Formula; Space group; Functional; Result; measured
C6HfNb5; No. 12; DFT-r2SCAN; "density 8.66 g/cm³; energy above competing phases 4 meV/atom; cohesive energy 7.74 eV/atom; states at Fermi level 0.33 per eV per atom"; -
CoFeMn6; No. 123; DFT-r2SCAN; "largest atomic moment 3.58 μB; magnetisation 1.01 T; size of the spin polarisation at Fermi level 31 %; lead of parallel spins over the best other order -183 meV per magnetic atom"; -
FeO6SbTi(110) slab; No. 102; r2SCAN+U; ionization potential 7.65 eV; -
Co5FeGa2; No. 139; DFT-r2SCAN; "density 8.78 g/cm³; energy above competing phases 40 meV/atom; cohesive energy 4.38 eV/atom; states at Fermi level 0.37 per eV per atom"; -
Cu3Nb2O8; No. 2; r2SCAN+U; "largest atomic moment 0.71 μB; magnetisation 0.00 T; lead of parallel spins over the best other order -7 meV per magnetic atom"; ordered moment = 0.69 μB (triclinic, polar helicoidal magnetic phase, powder, for Cu, 1.6 K)
AlAsGaP(11-20) slab; No. 160; DFT-r2SCAN; ionization potential 5.56 eV; -
Nb6V3Ni3C2; Imm2; DFT-r2SCAN; net moment 0.00 μB per atom; -
ullmannite-type BiIrS; -; DFT-HSE06; energy of formation -0.41 eV per atom; -